{"compound": "BaPtGa3", "space_group": "I4mm", "system": "(100) surface, 6.7 Å film", "method": "r2SCAN", "computed energy gap [eV]": 0.00}
{"compound": "Mg2CdZn2Se5", "space_group": "R3m", "method": "HISS", "computed energy gap [eV]": 2.57}
{"compound": "IrV2Ti", "space_group": "F-43m", "system": "(110) surface plane, thickness t = 6.4 Å", "method": "HSE06", "computed energy gap [eV]": 0.00}
{"compound": "Ga2PdHf", "space_group": "Pnma", "system": "(100) surface plane, thickness t = 13.0 Å", "method": "HSE06", "computed energy gap [eV]": 0.00}
{"compound": "In2CuAgSe4", "space_group": "I-42m", "system": "(100) surface plane, thickness t = 11.8 Å", "method": "HSEsol", "computed energy gap [eV]": 0.93, "measured": "In2CuAgSe4 (alloy, I-42d): band gap = 1.09 eV (film, 300 K, optical transmission)"}
{"compound": "AgNa2Cl3", "space_group": "I4/mmm", "system": "(110) surface plane, thickness t = 11.1 Å", "method": "WC", "computed energy gap [eV]": 2.25}
{"compound": "MgAgCu2", "space_group": "I4/mmm", "system": "(100) surface, 9.6 Å film", "method": "LDA", "computed energy gap [eV]": 0.00}
{"compound": "WNb4Ge3", "space_group": "I4/mcm", "system": "(100) surface plane, thickness t = 10.0 Å", "method": "HSE06", "computed energy gap [eV]": 0.00}
{"compound": "Ga2BAs2Sb", "space_group": "Imm2", "system": "(100) surface plane, thickness t = 7.8 Å", "method": "HSE06", "computed energy gap [eV]": 1.20}
{"compound": "NbTl2CsTe4", "space_group": "I-42m", "system": "(001) surface plane, thickness t = 18.0 Å", "method": "LDA", "computed energy gap [eV]": 1.63}
{"compound": "Ga5P3As2", "space_group": "Imm2", "method": "r²SCAN+D4", "computed energy gap [eV]": 1.61, "measured": "GaAs0.4P0.6 (alloy, F-43m): band gap = 2.1 eV (300 K)"}
{"compound": "Cu4Ni", "space_group": "I4/m", "method": "PBEsol", "computed energy gap [eV]": 0.00, "measured": "Cu0.8Ni0.2 (alloy): band gap = 0 eV (metallic, no gap)"}
{"compound": "SnCu2S3", "space_group": "Fdd2", "system": "(010) surface plane, thickness t = 17.1 Å", "method": "HSE06", "computed energy gap [eV]": 0.83}
{"compound": "Sn2GeSi2", "space_group": "C2/m", "system": "(001) surface plane, 11.5 Å thick hydrogen-passivated film", "method": "HSEsol", "computed energy gap [eV]": 0.94}
{"compound": "LaHI2", "space_group": "Cmcm", "method": "B3LYP", "computed energy gap [eV]": 4.58}
{"compound": "Zn2MgS3", "space_group": "Imm2", "system": "(010) surface plane, thickness t = 11.6 Å", "method": "sX-LDA", "computed energy gap [eV]": 3.41}